Simulation summary

Within r²SCAN+rVV10, P63/mmc AgAlO2(11-20) on C2/c Nb2O5(001) is found to have a work of separation of 1.36 J m-2, a closest atomic contact across the interface of 1.90 Å and an interfacial dipole of -1.61 eV.

CrBO3 [R-3c] was studied in r2SCAN, where its volume equals 8.6 A^3/atom. In the lab, CrBO3 (R-3c) shows a volume of 8.59 Å³/atom (diffraction).

Within r²SCAN+rVV10 with HSE06 band edges, the P-4m2 Ga2AsP (100) [zincblende (110)]/Pnma SrSnO3 (001) heterojunction is found to have a valence band offset of Ga2AsP with respect to SrSnO3 of 3.49 eV and a conduction band offset of Ga2AsP with respect to SrSnO3 of 1.68 eV.

the F-43m ScAuSn (110)/F-43m AlP (110) heterojunction was studied in r²SCAN+rVV10 with HSE06 band edges, where its valence band offset of ScAuSn with respect to AlP equals 1.47 eV and its conduction band offset of ScAuSn with respect to AlP equals -0.642 eV.